* Sc<sub>2</sub>Se<sub>3</sub> (R-3m, no. 166): r²SCAN+rVV10 formation energy -1.91 eV atom⁻¹
* HfCo<sub>2</sub>Au (P4/mmm, no. 123): r²SCAN formation energy -0.21 eV atom⁻¹
* Lu<sub>10</sub>CuAu (I4/mmm, no. 139): PET-OMat-S (machine-learned potential) formation energy -0.16 eV atom⁻¹
* Hf2TaW2N5 (P3m1): r²SCAN+SOC (remark: doubtful: it includes the strain energy of another functional's geometry) formation energy -0.99 eV atom⁻¹
* KAgO<sub>2</sub> (C2/m, no. 12): HSE06 formation energy -0.57 eV atom⁻¹
* HfMo<sub>2</sub>CN<sub>2</sub> (I4mm, no. 107): r²SCAN+D3(BJ)+SOC formation energy -0.73 eV atom⁻¹
* Mn<sub>2</sub>FeIn (P4/mmm, no. 123): HSE06 (remark: doubtful) formation energy 0.02 eV atom⁻¹
* Ca<sub>2</sub>TlIO<sub>6</sub> (R3, no. 146): r²SCAN formation energy -1.72 eV atom⁻¹
* ScRuNiAl (F-43m): LDA formation energy -0.66 eV atom⁻¹
* HfFeIrIn (F-43m, no. 216): TM formation energy -0.44 eV atom⁻¹
* NiCuAl (Imm2, no. 44): HSE06 formation energy -0.36 eV atom⁻¹
* CuCdAlTe3 (Cm): WC formation energy -0.29 eV atom⁻¹
* CuGeSb (P2<sub>1</sub>3, no. 198): HSE06 formation energy 0.22 eV atom⁻¹
* Fr<sub>2</sub>PdH<sub>6</sub> (Fm-3m, no. 225): PBEsol formation energy -0.25 eV atom⁻¹
* BaCaAu2P2 (P-3m1): PET-OMAD-S (machine-learned potential) formation energy -0.92 eV atom⁻¹
* YZn2 (P-62m): SCAN+rVV10 formation energy -0.45 eV atom⁻¹; vs lab value: YZn2 (Imma): formation enthalpy -143.8 kJ/mol (powder, 298 K, zinc vapour pressure by dew point)